{"compound": "YCoC", "space_group": "P42/mmc", "method": "a learned potential, quasi-harmonic to first order, on a structure that the potential relaxed and DFT didn't", "orientationally averaged coefficient of linear thermal expansion α at 300 K from a machine-learned interatomic potential [10⁻⁶/K]": 5.0, "average linear CTE (300–1000 K, MLIP) [10⁻⁶/K]": 6.0, "thermodynamic Grüneisen parameter at 300 K computed with a machine-learned interatomic potential": 0.94, "(∂P/∂T)_V at 300 K from a machine-learned interatomic potential [MPa/K]": 2.06, "a-axis CTE at 300 K (MLIP) [10⁻⁶/K]": 2.1, "linear thermal expansion coefficient along the b axis at 300 K from a machine-learned potential [10⁻⁶/K]": 2.1}
{"compound": "MnScGaS4", "space_group": "Pnma", "method": "r2SCAN", "maximum local magnetic moment [μ_B]": 4.33, "saturation magnetic polarisation Js [T]": 0.00, "energy of the lowest non-ferromagnetic order relative to the ferromagnetic state [meV per magnetic atom]": -7}
{"compound": "monoclinic Bi₂O₅", "space_group": "C2/c", "system": "(211̄)-oriented surface", "method": "r2SCAN+rVV10", "γ_surf [J/m²]": 0.65}
{"compound": "full-Heusler Fe₂MnSi", "system": "(100)-oriented surface", "method": "r2SCAN", "γ_surf [J/m²]": 2.23}
{"compound": "trigonal ZnAlAsSe", "space_group": "P3̄m1", "method": "HSE06", "remark": "or more", "HSE06 hole effective mass along the heaviest direction [mₑ]": 50}
{"compound": "orthorhombic HgAs₂", "space_group": "Pna2₁", "system": "temperature: 900, bands: hse06, carriers: electrons, doping: 19", "method": "perturbation theory (r2SCAN)", "AMSET input high-frequency relative permittivity": 15.0}
{"compound": "orthorhombic Ta₆O", "space_group": "Fddd", "system": "(031)-oriented surface", "method": "r2SCAN", "electron work function [eV]": 4.57}
{"compound": "LiGa2Ge2", "space_group": "I-42d", "method": "r2SCAN", "net magnetization [μ_B/atom]": 0.00}
{"compound": "monoclinic Ca₂Cu₂OI₅", "space_group": "C2/m", "method": "r2SCAN+rVV10", "elastic shear modulus [GPa]": 9, "Young's modulus [GPa]": 24}
{"compound": "Cu3TiTa3O11", "space_group": "C2221", "method": "r2SCAN", "V/N [A^3/atom]": 11.5}
{"compound": "LiRh3Ge6", "space_group": "P-3m1", "system": "(10-12) surface", "method": "r2SCAN", "γ_surf [J/m²]": 0.76}
{"compound": "MgMoO4", "space_group": "Pna21", "method": "r2SCAN+U", "density [g cm⁻³]": 3.16, "energy relative to competing phases [meV atom⁻¹]": 61}
{"compound": "tetragonal TmOs₂Si₂", "space_group": "I4/mmm", "method": "r2SCAN", "remark": "4f levels left out", "calculated band-gap energy [eV]": 0.00}
{"compound": "La9Sc7O24", "space_group": "P-1", "method": "r2SCAN", "K0 [GPa]": 158}
{"compound": "rhombohedral MoTe₂", "space_group": "R3m", "system": "gap: HSE06, wavelength: 2000, thickness: 500", "method": "an independent-particle absorption spectrum (r2SCAN, shifted to HSE06's gap)", "calculated absorption onset offset E_onset − Eg [eV]": 0.74, "2000 nm refractive index": 4.14, "birefringence at 2000 nm": 0.592, "experiment": "MoTe2 (2H, P63/mmc): refractive index = 4.9 (single crystal, in the basal plane, 77 K, long-wavelength limit, n-type); MoTe2 (P63/mmc): size of the birefringence = 1.54 (roughly, negative, for light of 1,550 nm, by spectroscopic ellipsometry, on exfoliated multilayer flakes)"}
{"compound": "orthorhombic ScAlCTe", "space_group": "Pna2₁", "method": "r2SCAN", "remark": "without LO-TO splitting", "highest Γ-point phonon frequency [cm^-1]": 798}